Ba2CoSi2O7 (space group P-421m), spins alternating (100) planes
functional: r2SCAN0
magnetization M: 0.00 μ_B/atom

orthorhombic barium titanium oxide, uniaxial [001] strain of -0.75%
functional: PET-OMat-S+D3(BJ) (machine-learned potential)
strain energy: 0.370 meV atom⁻¹
uniaxial stress σ (positive in tension): -1.250 GPa

monoclinic Ba2LaNbO6 (space group C2/m), (001) plane strained biaxially by +2%, remaining dimensions unchanged
functional: RPBE
m_e*: 0.79 m_0

ThCr2Si2-type BaRu2As2 (space group I4/mmm)
functional: DFT (PBE)
N(E) within ~0.2 eV of E_F: 0.346 states/eV per atom

trigonal SSeTi (space group P3m1)
functional: HSEsol
computed energy gap: 0.00 eV

As4S3Se3, sheet, +2% biaxial strain in its plane
functional: HSE06@PBE
remark: doubtful
IP: 5.75 eV

CuAl4 (space group R-3m)
functional: MACE-MPA-0 (machine-learned potential)
isotropic shear modulus μ (Hill approximation): 27.80 GPa
VRH Young's modulus: 75.28 GPa
C11: 120.5 GPa
C12: 67.48 GPa
C13: 70.05 GPa
C33: 117.4 GPa

trigonal As2Ge2Te5 (space group P-3m1), +0.8% (0001) biaxial strain
functional: rev-vdW-DF2
remark: doubtful: the gap is so narrow that the bands may be inverted
m_e*: 0.06 m_0

rutile hafnium dioxide (space group P42/mnm)
functional: WC
atomic volume: 12.5 Å3/atom
experimental value: HfO2 (P21/c): volume = 11.53 Å³/atom (diffraction)

rhombohedral AlN2Y (space group R-3m)
functional: HSE06@PBE
computed lowest direct bandgap: 3.433 eV

orthorhombic BWO (space group Aea2), uniaxial [001] strain of +1.6%
functional: DFT (PBEsol)
unit-cell parameter a: 5.458 Å
cell length b: 16.44 Å
c-axis length: 5.563 Å
density: 9.286 g/cm³
average nearest-neighbour interatomic distance: 1.994 Å
minimum distance from W to its nearest neighbors: 1.800 Å
experimental value: Bi2WO6 (Aea2): a = 5.461 Å (nanostructure, powder XRD, on the paper's own axes); unstrained Bi2WO6 (Pca21): density = 9.5 g/cm³

monoclinic PdPtTe4 (space group P2/m)
functional: rev-vdW-DF2
E_f: -0.35 eV atom⁻¹

trigonal AsHg2MgP (space group P3m1)
functional: PET-MAD-S 1.6 (machine-learned potential)
C11: 70.89 GPa
C12: 61.78 GPa
C13: 39.41 GPa
C33: 82.77 GPa
C44: 6.95 GPa

orthorhombic BiO3Tl (space group Pbcm), fixed TlVO3 cell
functional: DFT-LDA
computed lowest direct bandgap: 0.700 eV

orthorhombic As4In6NP (space group Pmm2)
functional: DFT (PBEsol)
unit-cell parameter a: 4.142 Å
cell length b: 12.54 Å
c-axis length: 5.818 Å
density: 5.678 g/cm³
average nearest-neighbour interatomic distance: 2.450 Å

orthorhombic Hf3NbO8 (space group Amm2), uniaxial [010] strain of -2%
functional: DFT (PBEsol)
remark: doubtful: the average over energy may be far from the value at the Fermi level itself, and can even change the other way
N(E) within ~0.4 eV of E_F: 0.308 states/eV per atom